Simulation summary

| Crystal | Space group | System | Theory | Remark | Result | experimental value |
|---|---|---|---|---|---|---|
| Ca2Pt3O8 | #166 | - | DFT-LDA | - | atomic volume 12.8 Å³/atom | volume 13.13 Å³/atom (diffraction) |
| B20 CoSi | P213 | (001) surface, 8.9 Å film | DFT (PBE) | - | surface energy 1.90 J m⁻² | - |
| Fe | Fm-3m | (110) surface, 7.2 Å film | MEAM (force field) | - | surface energy 2.35 J m⁻² | Fe (δ, Im-3m): mean surface energy 1.91 J/m² (at melting point, in argon, zero creep) |
| Ga5AsSb4 | Imm2 | (100) surface, 8.7 Å film | WC | doubtful: it includes the strain energy of another functional's geometry | surface energy 0.57 J m⁻² | - |
| BiSbSTe2 | - | As substituting for Te (next to 3 Sb) in a sheet, 25% As | DFT (PBE) | - | calculated largest spacing between adjacent energy levels near the Fermi level 0.755 eV; calculated E_LUMO − E_HOMO 0.000 eV | - |
| InGaSbBi | #160 | - | RPBE | doubtful | mean density of states in a window of roughly ±0.4 eV centred on EF 0.127 states/eV per atom | - |
| CdSnTe3 | R3m | - | DFT-LDA | doubtful: it includes the strain energy of another functional's geometry | formation energy -0.15 eV atom⁻¹ | - |
| GST-124 | #160 | nanosheet, 1-layer slab | DFT-LDA | doubtful | ionisation energy 4.68 eV | - |
| CoAuSi2 | #31 | Cu substitutional on Au (Cu_{Au}), doped with 25% copper | DFT (PBEsol) | doubtful: the average over energy may be far from the value at the Fermi level itself, and can even change the other way | mean density of states in a window of roughly ±0.4 eV centred on EF 0.321 states/eV per atom | - |
| (11-20) ordered Hf0.5Zr0.5N surface | #187 | slab thickness = 6.3 Å | DFT (PBEsol) | - | surface energy 2.78 J m⁻² | - |
| TiTaSi4 | #38 | neutral vacancy on the Si sublattice (V_{Si}) (site 3 of 4), 30-atom simulation cell, with respect to the elemental phases | r2SCAN meta-GGA | - | formation energy 0.11 eV | - |
| Pb2TeS | P4/mmm | (110) surface, 6.3 Å film | DFT-LDA | - | electron affinity 3.81 eV | - |
| CaZn2Sb2 | #164 | As substitutional on Sb (As_{Sb}), 1 of 12 replaced | DFT (PBEsol) | - | length of lattice vector a 4.394 angstrom; c lattice constant 7.307 angstrom; average bond length at the dopant site (4 nearest neighbors) 2.553 angstrom; ΔV_atom/V_atom -1.577 % | - |
| WVS4 | - | neutral vacancy on the vanadium sublattice (v_{V}) in a sheet, 36-site supercell | HSEsol | - | total spin magnetic moment of the cell 5 Bohr magnetons; largest single-site spin moment (m_max) 0.751 Bohr magnetons | - |
| CoAg | R-3m | (11-20) surface, 8.0 Å film | EAM (force field) | - | surface energy 1.31 J m⁻² | - |
| CaZn3Pd2 | #65 | - | DFT (PBE) | - | avg. distance from Zn to its 6 NNs 2.614 angstrom | - |
| IrSi2 | - | (111)-oriented slab, ≈10 Å thick, Si → Ge substitution at the outermost Si sites | BLYP | doubtful | work function φ 4.13 eV | - |
| (010) GeSi2N4 surface | #11 | slab thickness = 7.4 Å | PBE0@PBE | - | electron affinity 4.10 eV | - |
| Cu2STe | P4mm | sheet, 3 layers | PBE+D3 | - | cleavage energy Ecl 0.81 J m⁻² | - |
| (010) AgCuS2 surface | #14 | slab thickness = 4.7 Å | PBEsol+D3(BJ) | - | work function φ 6.02 eV | - |
| In3Al3SbP2As3 | #157 | - | SevenNet-0 (machine-learned potential) | - | VRH shear modulus G 22.61 GPa; aggregate Young's modulus Y (VRH) 60.06 GPa; largest normal-mode wavenumber at the simulation cell's Brillouin-zone center 353.2 cm⁻¹; formation energy referenced to the P3m1 phases of InAlPAs and InAlSbAs 2.185 meV per atom; isotropic Poisson ratio (VRH) 0.328; empirical Vickers hardness estimate 3.415 GPa | - |
| ordered HfGe0.5Si1.5N4 | #6 | - | DFT (PBEsol) | doubtful | hole effective mass (harmonic mean over directions) 1.924 m_0 | - |
| ordered Cd0.2Hg0.4Zn0.4Te | #8 | - | HSE06@PBE | - | calculated smallest valence-to-conduction band gap at the same k-point 1.166 eV | - |
| In2PSb | P3m1 | - | DFT (PBE) | - | elastic constant C44 18.85 GPa; isotropic Poisson ratio (VRH) 0.287; empirical Vickers hardness estimate 3.340 GPa; longitudinal sound speed in the polycrystalline material 3.821 km/s; shear sound speed (polycrystalline) 2.088 km/s; Debye temperature (elastic) 220.0 K | - |
| ordered In0.5Ga0.5S | #160 | nanosheet, 4-layer | HSE06@PBE | - | calculated band gap 1.54 eV | - |
| ordered Ba0.5Sr0.25Ca0.25NbO3 | #139 | - | optB86b-vdW | doubtful: it includes the strain energy of another functional's geometry | formation energy referenced to the P4/mmm phases of BaSrNb2O6 and BaCaNb2O6 0.528 meV per atom | - |
| Sn2SO3 | #166 | neutral native Sn interstitial (Sn_{i}), 24-site supercell | DFT (PBEsol) | - | calculated E_LUMO − E_HOMO 0.448 eV | - |
| Mo2S3Se | P-3m1 | neutral Se interstitial, 36-atom cell, from the pure elements | r²SCAN+D3(BJ) | - | formation energy 2.16 eV | - |
| Ce2BiO2 | I4/mmm | (101) surface, 3.8 Å film | DFT (PBEsol) | - | mean distance to the closest neighbouring atom 2.384 angstrom; slab thickness between the outermost nuclei 1.998 angstrom; closest atom–atom distance 2.198 angstrom | - |
| (11-20) ordered In0.6Al0.4P0.4As0.6 surface | #160 | slab thickness = 8.3 Å | HSE06 hybrid DFT | - | ionisation energy 5.68 eV | - |
| SnSi5C6 | #157 | neutral vacancy on the C sublattice (V_{C}) (site 3 of 3), 36-atom simulation cell, with respect to the elemental phases | DFT (PBEsol) | - | formation energy 3.28 eV | - |
| GaVC2 | P63mc | - | DFT (PBEsol) | - | calculated smallest valence-to-conduction band gap at the same k-point 0.792 eV | - |